First-principles data

Ca2MgPd3(10-11) surface (R-3m) by r²SCAN → surface energy γ 1.0 J/m²
CuCdAlS3 (Cm) by HSE06 → formation energy from the elements -0.9 eV atom⁻¹
Ba16InGa7Nb8O48 (Fm-3m) by r²SCAN → mean atomic volume 13 Å³ per atom
V4Tc3Ni (Im-3m) by r²SCAN → mean atomic volume 13 Å³ per atom
LiAlSi2C3 (Cmc2_1) by r²SCAN → elastic shear modulus 165 GPa, modulus of elasticity 381 GPa
Cs4MgBi2(100) surface (I4/mcm) by r²SCAN → surface energy γ 0.1 J/m²
Ta6Zn7(01-18) surface (R-3m) by r²SCAN → electron work function 4.4 eV
Na5SrNbP4 (Cmc2_1), temperature: 300 by Boltzmann equation in r²SCAN → Tr(κ_L)/3 at 300 K from DFT (r2SCAN) and the Boltzmann transport equation 1.34 W m-1 K-1, lowest principal lattice thermal conductivity at 300 K from the phonon Boltzmann equation with r2SCAN force constants 1.11 W m-1 K-1, κ_L,max/κ_L,min at 300 K (r2SCAN, BTE) 1.39, mean phonon Γ/ω at 300 K (r2SCAN BTE) 2.90 %, proportion of κ_L due to wave-like phonon tunnelling at 300 K (Boltzmann equation, r2SCAN) 17.04 %
CuBeCoO3 (R3m) by r²SCAN+U → crystallographic density D_x 5.64 g/cm3, formation energy ΔE_cp relative to the most competing phases 15 meV per atom
YCrS3 (Pnma) by r²SCAN, without spin-orbit coupling, averaged at 300 K, over all directions → avg. m_h* 0.56 mₑ
Ba3Ni2Ge2H3F (Imm2) by r²SCAN → formation energy from the elements -1.0 eV atom⁻¹
Mo4SiO8 (F-43m) by r²SCANh → formation energy from the elements -2.0 eV atom⁻¹
BaCu2O4 (I4_1/a), temperature: 300 by Boltzmann equation in r²SCAN → Tr(κ_L)/3 at 300 K from DFT (r2SCAN) and the Boltzmann transport equation 7.54 W m-1 K-1, lowest principal lattice thermal conductivity at 300 K from the phonon Boltzmann equation with r2SCAN force constants 6.78 W m-1 K-1, κ_L,max/κ_L,min at 300 K (r2SCAN, BTE) 1.17, mean phonon Γ/ω at 300 K (r2SCAN BTE) 1.71 %, proportion of κ_L due to wave-like phonon tunnelling at 300 K (Boltzmann equation, r2SCAN) 4.19 %
ScMo(BO3)2 (R-3) by HSE06 → max. atomic moment 1.79 μ_B, μ_0M 0.00 T, energy of the lowest non-ferromagnetic order relative to the ferromagnetic state -7 meV per magnetic atom
MnRhO4 (P2_1/c) by r²SCAN+U → elastic shear modulus 108 GPa, modulus of elasticity 280 GPa
Nb2MoC2Cl2 (R-3m) by r²SCAN, from the optical spectrum → Drude plasma energy ħω_p 2.71 eV
RbMnZrF7 (Cmcm) by PBEsol+U → ε(0) 9
Ba2CdAsP (Cmc21) by r²SCAN's bands fitted to HSE06's (with spin-orbit coupling) → input bandgap (HSE06+SOC) 1.13 eV
ScTi4N5 (I4/m) by anisotropic Eliashberg theory in PBEsol → T_c (aniso. Eliashberg) 7.3 K
Y7Ta3O18(100) surface (P-1) by r²SCAN → surface energy γ 1.3 J/m²
AlSiAs (P3m1), temperature: 300 by r²SCAN → max. principal κ_L (300 K, BTE, r2SCAN) 70.29 W m-1 K-1, direction-averaged phonon thermal conductivity of the isotopically pure crystal at 300 K from the Boltzmann transport equation with r2SCAN 63.95 W m-1 K-1, 4-phonon to total scattering rate ratio for heat-carrying modes (phonon BTE, r2SCAN, 300 K) 8.2 %, phonon MFP at 50% of cumulative κ_L at 300 K from the Boltzmann transport equation with r2SCAN 374.3 nm, aa component of the lattice thermal conductivity tensor at 300 K (BTE with r2SCAN force constants) 70.29 W m-1 K-1, κ_ph(300 K) parallel to b from the Peierls–Boltzmann equation at the r²SCAN level 70.29 W m-1 K-1
Zn6Mn5Ge2SiN14 (P1) by r²SCAN → net magnetic moment μ 0.0 μB per atom
K2FeO3 (C2/c) by r²SCAN+U → net magnetic moment μ 0.0 μB per atom
KVTeO6 (Ima2) by r²SCAN+U → net magnetic moment μ 0.0 μB per atom
LiPtGa (P-3m1), spin-orbit: if heavy by Ziman's formula (on r²SCAN's electron-phonon coupling, with PBEsol's spin-orbit correction) → temperature coefficient of the phonon-limited resistivity at 300 K (r2SCAN, with any spin-orbit correction) 0.358 % per K
Zn2Ga4O7F (R3m) by r²SCAN → difference in reflectivity between polarization directions at a wavelength of 633 nm 3 points, ⟨ε_2^inter⟩ (λ = 800–2500 nm) 0.6, average C_abs/V of a small sphere in water (λ = 700–1350 nm) 42.7 μm² per μm³, average C_abs/V of a small sphere in water (λ = 400–700 nm) 2.4 μm² per μm³
CaInGaO4 (Pnma) by HSE06 → calculated energy gap 4.1 eV
Mg2CdN2 (I4/mmm) by r²SCAN → net magnetic moment μ 0.0 μB per atom
PbCdSiSe4 (Fdd2) by HSE06 → calculated energy gap 2.7 eV
Ga2Te3 (I-42d), temperature: 600, bands: hse06, carriers: holes, doping: 19 by phonons at Γ and the response to a field (r²SCAN+rVV10) → zero-frequency dielectric constant ε(0) given to AMSET 14.1, effective polar phonon energy 17 meV
Pb6UO12(0001) surface (R3) by r²SCAN (remark: perhaps lowered by a distortion) → surface energy γ 0.3 J/m²
NaCl-type GeAs by GGA-PBEsol → calculated energy gap 0.0 eV; vs experiment: GeAs (monoclinic layered, C2/m): band gap = 0.8 eV (single crystal, 77 K, scanning tunnelling spectroscopy)